DFT results

Task: estimate the r²SCAN+U result for triclinic SrCeEuNbO6 in #2.
Answer: computed band gap 0.35 eV

Q: What does hybrid DFT (HSE06) give for Ba2TiO3(TeO3) in R3?
A: The computed band gap is 3.58 eV.

Task: estimate the hybrid DFT (HSE06) result for orthorhombic NaCe(CO3)2 in #26.
Answer: computed band gap 4.68 eV

Q: What does hybrid DFT (HSE06) give for Cm2SiO4(CO3) in P-1?
A: The computed band gap is 6.38 eV.

Q: What does hybrid DFT (HSE06) give for Rb2LiYBr6 elpasolite in #225?
A: The computed band gap is 5.28 eV.

Q: What does hybrid DFT (HSE06) give for monoclinic FeHBr4 in #9?
A: The computed band gap is 2.70 eV.

Q: What does hybrid DFT (HSE06) give for monoclinic GaH2P3O10·2H2O in #13?
A: The computed band gap is 7.47 eV.

When Na2BaSnS4 (I-42d) is measured, the band gap is 3.27 eV (powder).
Q: What does hybrid DFT (HSE06) give for Na2BaSnS4 in I-42m?
A: The computed band gap is 3.65 eV.

Task: estimate the DFT (r2SCAN) result for PdAgZn2 in Fm-3m.
Answer: computed band gap 0.00 eV

Q: What does r²SCAN+rVV10 give for trigonal RbYHgBr6 (rubidium yttrium mercury bromide) in #163?
A: The computed band gap is 2.68 eV.

Q: What does hybrid DFT (HSE06) give for tetragonal Cs2PdBr4Cl2 in #139?
A: The computed band gap is 1.36 eV.

Task: estimate the hybrid DFT (HSE06) result for orthorhombic ZnNiSnO(PO4)2 in #62.
Answer: computed band gap 4.30 eV